1. monoclinic Zn₂Cd₂Se₃Te (space group Pm, #6), thallium-on-cadmium substitution (TlCd) (next to 4 Se), 12.5% Tl-doped: DFT-r2SCAN net spin moment of the cell 0.926 μB, largest spin moment on one atom 0.178 μB
2. monoclinic Rh₅Cr₂ (space group C2/c, #15): DFT-PBEsol energy of formation -0.10 eV per atom
3. Ag₅MgSr, (100)-oriented film, approximately 7 Å thick, with Cu on the outermost Ag sites: DFT-PBEsol (remark: doubtful) density of states within about 0.2 eV of the Fermi level 0.451 states/eV per atom
4. BaPbHgO2Br2 (space group Cm): MACE-MPA-0+D3(BJ) (machine-learned potential) bulk modulus 35 GPa
5. rhombohedral RuLiO₃(112̄0) (space group R3c, #161), t_film = 5.0 Å: DFT-r2SCAN (remark: doubtful: it includes the strain energy of another functional's geometry) surface energy 1.25 J/m²
6. tetragonal Pd₃MoHf₄(1 1 0) (space group P4/mmm, #123), t_film = 11.5 Å: DFT-PBEsol work function 4.11 eV
7. orthorhombic Zn₂NBr (space group Pna2₁, #33): DFT-PBEsol lattice constant a 6.183 Å, lattice constant b 7.521 Å, lattice constant c 6.019 Å, density 5.332 g/cm³, mean distance to the nearest neighbour 2.069 Å, shortest distance between two atoms 1.870 Å [measured: a = 6.215 Å (X-ray diffraction, on the paper's own axes)]
8. orthorhombic Ti₂WNbO₈ (space group Pmmm, #47), hafnium-on-titanium substitution (HfTi) (site 1 of 2), 1 out of 6: DFT-r2SCAN lattice constant a 2.945 Å, lattice constant b 6.659 Å, lattice constant c 6.848 Å, mean distance from the doped site to its 6 nearest neighbours 2.073 Å, change in volume per atom 1.681 %
9. BeHg3S4 (space group I-42m), (100) surface, 14.0 Å film: DFT-HSE06 mean distance to the nearest neighbour 2.252 Å, distance between the film's outermost nuclei 14.39 Å, shortest distance between two atoms 2.037 Å
10. SrCu2SiS4 (space group I-42m): DFT-HSE06 calculated smallest direct gap 2.618 eV [measured: SrCu2SiS4 (P31): smallest direct gap = 3.4 eV (powder, diffuse reflectance)]
11. monoclinic ZnAg₂SiO₄ (space group Pc, #7), cadmium-on-zinc substitution (CdZn), 1 out of 4: DFT-HSE06 calculated widest gap near the Fermi level 2.083 eV, calculated gap between filled and empty levels 2.083 eV
12. Zr3NbC2N2 (space group P-6m2): DFT-PBEsol volume 11.8 Å³ per atom
13. hexagonal RuMoGe(112̄0) (space group P6̄m2, #187), t_film = 10.5 Å: DFT-HSE06 work function 4.57 eV
14. orthorhombic Cd₈S₇Se (space group Pmm2, #25), neutral cadmium self-interstitial (Cdᵢ), 32-atom supercell, elemental reference states: DFT-r2SCAN defect formation energy 2.85 eV
15. DyH2 (space group Fm-3m): DFT-PBEsol density of states within about 0.2 eV of the Fermi level 2.890 states/eV per atom, mean Fermi velocity 0.696 10⁵ m/s, spin polarisation near the Fermi level -91.85 %, largest spin moment on one atom 4.642 μB
16. CoCu3Sn6 (space group P21/c): optPBE-vdW (remark: doubtful: it includes the strain energy of another functional's geometry) energy of formation 0.07 eV per atom
17. tetragonal InPt₂MgBa (space group I4̄m2, #119), cadmium-on-indium substitution (CdIn), 1 out of 5: HSE12 density of states within about 0.4 eV of the Fermi level 0.374 states/eV per atom
18. triclinic V₂Hf₃Se₁₀ (space group P1̄, #2), bismuth-on-selenium substitution (Bi_Se) (site 4 of 5), 1 out of 20: TASK density of states within about 0.4 eV of the Fermi level 0.374 states/eV per atom, spin polarisation near the Fermi level 70.11 %, net spin moment of the cell 6.257 μB, largest spin moment on one atom 2.068 μB
19. Pt4Cu2Al9 (space group P-1): DFT-PBEsol density of states within about 0.4 eV of the Fermi level 0.216 states/eV per atom
20. rhombohedral Cd₅MgS₆ (space group R3, #146), copper-on-cadmium substitution (CuCd) (site 3 of 3), 1 out of 20: DFT-r2SCAN net spin moment of the cell 1 μB, largest spin moment on one atom 0.455 μB
21. orthorhombic HgAgSI (space group Pmma, #51): DFT-PBEsol (remark: doubtful: it relaxed to a cell whose proportions differ from the given one's by over 8%) volume 28.2 Å³ per atom [measured: volume = 29.06 Å³/atom (diffraction)]
22. Ti3Pd3Ge2Si (space group P-62m), (10-10) surface, 11.3 Å film: r2SCAN+D3(BJ)+SOC work function 3.71 eV
23. MgCd5ZnTe7 (space group R3m), neutral Te vacancy (site 7 of 7), 42-atom cell, from the pure elements: PET-MAD-S 1.6 (machine-learned potential) defect formation energy 2.86 eV
24. tetragonal AuVNb₂(1 1 0) (space group P4/mmm, #123), t_film = 6.8 Å: DFT-PBEsol density of states within about 0.2 eV of the Fermi level 0.920 states/eV per atom
25. Zr4ZnGaC2 (space group P-6m2), Ta substituting for Zr (site 1 of 2), 1 in 16: r2SCAN+D3(BJ)-ATM substitution energy 0.11 eV
26. tetragonal ZnCd₃S₄ (space group P4̄m2, #115), mercury-on-cadmium substitution (HgCd) (site 2 of 2), 1 out of 12: DFT-PBEsol calculated widest gap near the Fermi level 1.025 eV, calculated gap between filled and empty levels 1.025 eV
27. tetragonal Co₃Ru₃Ta₂ (space group P4̄m2, #115), niobium-on-tantalum substitution (NbTa) (next to 8 Co and 4 Ru), 1 out of 8: DFT (LDA) density of states within about 0.4 eV of the Fermi level 1.133 states/eV per atom
28. Ru2B3 (space group P63/mmc), Nb substituting for Ru, 1 in 16: BEEF-vdW density of states within about 0.4 eV of the Fermi level 0.240 states/eV per atom
29. MnFe3Zn2Al2 (space group Fmmm): DFT-PBEsol energy of formation -0.12 eV per atom
30. trigonal Ga₅RhZr₃ (space group P31m, #157): r2SCAN+rVV10 density of states within about 0.4 eV of the Fermi level 0.380 states/eV per atom
31. MoSiGe (space group P3212): RPA@r2SCAN energy of formation -0.24 eV per atom
32. AsP (space group P2/m), sheet, 1 layer: HSE06+D3(BJ) (remark: doubtful: this k-mesh is coarse for a metal) electron affinity 3.76 eV